cementite (Fe3C) in Pnma, +1% uniaxial strain along [001] / DFT-PBE / calculated energy gap 0.00 eV; vs lab value: unstrained Fe3C (Pnma): band gap = 0 eV (a metal, no gap)
LuYZrTa in Pmm2, No. 25 / DFT-PBEsol / average volume per atom 23.5 Å^3/atom
ZrSiTe in P4/nmm, No. 129, biaxial ε∥ = -0.5%, (100) plane / r2SCAN+rVV10 / lowest Γ-point phonon frequency excluding acoustic modes (imaginary reported as negative) 72.89 1/cm
ordered HgSe₀.₂₅Te₀.₇₅ in P4̄3m, No. 215, -1.2% [111] uniaxial strain / PBE+D3 / average volume per atom 33.7 Å^3/atom
ordered Sn₀.₇₅Ge₀.₂₅S₀.₂₅Se₁.₇₅, free-standing 2D crystal, biaxial in-plane strain ε = -1% / DFT-PBEsol / calculated direct band gap 0.480 eV
B₆N₃AsP₂ in Cm, No. 8, biaxial ε∥ = +3%, (001) plane / DFT-PBEsol / average volume per atom 9.3 Å^3/atom
alpha-Pt₂Si / LAK / average volume per atom 15.9 Å^3/atom; vs lab value: volume = 15.49 Å³/atom (diffraction)
ordered Hf₁.₅Ti₀.₅N in Amm2, No. 38, +2.4% [001] uniaxial strain, lateral dimensions fixed / DFT-PBEsol / N(E) within ~0.2 eV of EF 0.447 states/eV per atom / strain energy 8.727 meV per atom / σ_uniaxial (tensile > 0) 8.251 GPa
NaNbO₂S in P4/mmm, No. 123, pressurized to 15 GPa / optB88-vdW (remark: doubtful) / conduction-band effective mass 0.23 m_0
SnSb₂Te₄, free-standing 2D crystal / DFT-r2SCAN / conduction band minimum below the vacuum level 4.08 eV
Mg₃Se₂Te in P3m1, No. 156, biaxial ε∥ = -0.75%, (0001) plane / DFT-PBEsol / strain energy 0.765 meV per atom / ⟨σ∥⟩ (tension positive) -0.509 GPa
cubic Sr₂NiWO₆ in Fm3̄m, No. 225, biaxial ε∥ = -1.6%, (111) plane / MACE-MPA-0 (machine-learned potential) / average volume per atom 12.6 Å^3/atom; vs lab value: unstrained Sr2NiWO6 (I4/m): volume = 12.22 Å³/atom (diffraction)
ZrMoCN in P3m1, -3% uniaxial strain along [0001] / PET-MAD-S 1.6 (machine-learned potential) / average volume per atom 11.6 Å^3/atom
δ2-MoN, -2% [11̄00] uniaxial strain / PET-OMAD-S (machine-learned potential) / strain energy 5.124 meV per atom / σ_uniaxial (tensile > 0) -9.263 GPa
LiPd2Sb in Fm-3m / PW91 / average volume per atom 16.5 Å^3/atom
WS₂, free-standing 2D crystal / PBEsol+SOC / electron work function 5.67 eV